{"compound": "CeOs2Ir2B4 (cerium osmium iridium boride)", "space_group": "P-4", "method": "DFT (PBE)", "volume [Å³/atom]": 12.9}
{"compound": "Ac2BeSiO6", "space_group": "Fm-3m", "method": "DFT (r2SCAN)", "volume [Å³/atom]": 10.9}
{"compound": "Rh6Sn5B2 (rhodium tin boride)", "space_group": "P-62m", "method": "DFT (PBE)", "volume [Å³/atom]": 16.6, "experimental value": "volume 15.92 Å³/atom (diffraction)"}
{"compound": "Rh3Te4 (rhodium telluride)", "space_group": "C2/m", "method": "optB86b-vdW", "volume [Å³/atom]": 22.0}
{"compound": "SrCo2S2 (strontium cobalt sulfide)", "space_group": "I4/mmm", "system": "no spin", "method": "DFT (r2SCAN)", "volume [Å³/atom]": 15.9}
{"compound": "KAuH6", "space_group": "R-3m", "method": "DFT (r2SCAN)", "volume [Å³/atom]": 13.0}
{"compound": "Ta3Sb2O10F", "space_group": "P1", "method": "r2SCAN+rVV10", "volume [Å³/atom]": 14.8}
{"compound": "Tb5OsIr intermetallic", "space_group": "Cc", "method": "DFT (r2SCAN)", "volume [Å³/atom]": 26.1}
{"compound": "Ag2AlCrO4 (silver aluminum chromium oxide)", "space_group": "P-3m1", "method": "r2SCAN+U", "volume [Å³/atom]": 11.5}
{"compound": "SrReO3 (strontium rhenium oxide)", "space_group": "Imma", "method": "BEEF-vdW", "volume [Å³/atom]": 12.9}
{"compound": "CsGeI3", "space_group": "R3m", "method": "DFT (r2SCAN)", "volume [Å³/atom]": 44.6, "experimental value": "volume 42.79 Å³/atom (293 K, diffraction)"}
{"compound": "Li4PbO4 (lithium lead oxide)", "space_group": "C2", "method": "DFT (r2SCAN)", "volume [Å³/atom]": 11.1, "experimental value": "Li4PbO4 (Cmcm): volume 10.99 Å³/atom (diffraction)"}
{"compound": "LiCoFeO3", "space_group": "C2/m", "method": "r2SCAN+U", "volume [Å³/atom]": 9.2}
{"compound": "SmAu2Ge2", "space_group": "I4/mmm", "method": "DFT (r2SCAN)", "volume [Å³/atom]": 20.1}
{"compound": "SnTcO4", "space_group": "I41md", "method": "DFT (r2SCAN)", "volume [Å³/atom]": 11.6}
{"compound": "wurtzite-derived Zn3MoN4", "method": "r2SCAN+rVV10", "volume [Å³/atom]": 12.0, "experimental value": "volume 12.33 Å³/atom (295 K, diffraction)"}
{"compound": "Mn2O3 (manganese oxide)", "space_group": "C2/c", "method": "r2SCAN+rVV10", "volume [Å³/atom]": 10.1, "experimental value": "Mn2O3 (Ia-3): volume 10.48 Å³/atom (diffraction)"}
{"compound": "Y2CuGa", "space_group": "Amm2", "method": "DFT (r2SCAN)", "volume [Å³/atom]": 22.7}
{"compound": "Hf6FeGa2 intermetallic", "space_group": "P-62m", "system": "no spin", "method": "DFT (r2SCAN)", "volume [Å³/atom]": 19.1}
{"compound": "dolomite-type SrSn(BO3)2", "method": "DFT (PBE)", "volume [Å³/atom]": 12.3, "experimental value": "volume 11.82 Å³/atom (diffraction)"}
{"compound": "Li2Nb3B4O3", "space_group": "P-3m1", "method": "DFT (PBE)", "volume [Å³/atom]": 10.2}
{"compound": "Li4AgBiS4 (lithium silver bismuth sulfide)", "space_group": "R-3m", "method": "r2SCAN+rVV10", "volume [Å³/atom]": 18.5}
{"compound": "Ta13Sn3", "space_group": "Fm-3", "method": "DFT (PBE)", "volume [Å³/atom]": 18.8}
{"compound": "MgBe4S5 (magnesium beryllium sulfide)", "space_group": "I-4", "method": "DFT (r2SCAN)", "volume [Å³/atom]": 15.9}
{"compound": "NaAlV3O8 (sodium aluminum vanadium oxide)", "space_group": "Cm", "method": "r2SCAN+U", "volume [Å³/atom]": 10.7}
{"compound": "TlH5P2O8", "space_group": "C2/c", "method": "r2SCAN+rVV10", "volume [Å³/atom]": 11.1, "experimental value": "volume 11.78 Å³/atom (diffraction)"}
{"compound": "shandite-type Ni3Tl2S2", "method": "DFT (r2SCAN)", "volume [Å³/atom]": 17.2}
{"compound": "GdNi4Sn intermetallic", "space_group": "F-43m", "method": "DFT (r2SCAN)", "volume [Å³/atom]": 14.4}
{"compound": "Na3PbCl6 (sodium lead chloride)", "space_group": "P2_1/c", "method": "r2SCAN+rVV10", "volume [Å³/atom]": 24.8}
{"compound": "LuRh2In intermetallic", "space_group": "Fm-3m", "method": "DFT (r2SCAN)", "volume [Å³/atom]": 17.3}
{"compound": "Na5Mg3Mn2Se10 (sodium magnesium manganese selenide)", "space_group": "C2/m", "method": "DFT (PBEsol)", "volume [Å³/atom]": 21.4}
{"compound": "La2Mn2O3Se2", "space_group": "I4/mmm", "method": "DFT (r2SCAN)", "volume [Å³/atom]": 18.0}